monoclinic Nb₄Li₂O₁₁ in C2/m, #12 by r2SCAN+rVV10 => m_h* (6° from a) 3.3 m_0, hole effective mass along b 5.0 m_0, hole effective mass at 6° from the c* axis 29 m_0
hexagonal NiCo₃ in P6₃/mmc, #194 by r²SCAN => average Co Bader charge 0.07 e, average Ni Bader charge -0.22 e
monoclinic Ni₄GeB in C2/c, #15 by r²SCAN => number of 3d electrons per nickel atom in filled states 8.9, occupied Ni 3d band center relative to the Fermi level -2.20 eV, number of 4s electrons per germanium atom in filled states 1.4, occupied Ge 4s band center relative to the Fermi level -10.05 eV, number of 4p electrons per germanium atom in filled states 3.2, occupied Ge 4p band center relative to the Fermi level -4.71 eV
fergusonite lanthanum orthoniobate in C2/c, #15 by r²SCAN => r2SCAN E_g w/o SOC 4.32 eV [measured: optical gap 4.35 eV (from a fit that allows for excitons, at an unstated temperature, by diffuse reflectance, on a powder)]
tetragonal Rh₂EuGeSi in I4mm, #107 by r²SCAN => local magnetic moment on Eu 6.74 μ_B
tetragonal AgMg₃La₄ in P4/mmm, #123 by r²SCAN (remark: metallic, and in good metals electrons carry most of the heat) => ratio of bulk modulus to shear modulus 1.95, longitudinal acoustic velocity 3.57 km s⁻¹, shear-wave speed c_s 1.97 km s⁻¹, v_m 2.20 km s⁻¹, T_Debye 210 K, κ_ph,min 0.43 W/(m·K)
RhNbO4 in P2/c by r²SCAN => electron effective mass for density of states calculations 0.98 m_0, N_c at 300 K 2.4e+19 cm^-3, energy difference between the first and second conduction bands 0.16 eV, hole effective mass 1.7 m_0, m_dh* 2.5 m_0, VB effective density of states at 300 K 9.8e+19 cm^-3
monoclinic AgCO₂ (disilver oxalate) in P2₁/c, #14 by r²SCAN => energy separation between the two highest valence bands 0.00 eV
rhombohedral HfIn₂MgO₆ in R3, #146 by HSE06 => theoretical smallest direct band-gap energy E_g,dir 4.21 eV, theoretical energy gap including spin-orbit interaction 4.17 eV, theoretical smallest direct gap including spin–orbit coupling (SOC) 4.21 eV
monoclinic Sn₆PSe₃S₂ in C2/m, #12 by r2SCAN+rVV10 => V/N 24.8 Å³/atom
HgIr2S4 in Fd-3m by r²SCAN => V/N 19.2 Å³/atom
tetragonal Sn₄In₃AgSr₂ in P-4m2, #115 by r²SCAN => ρλ product along the least favorable axis 116 ×10⁻¹⁶ Ω m²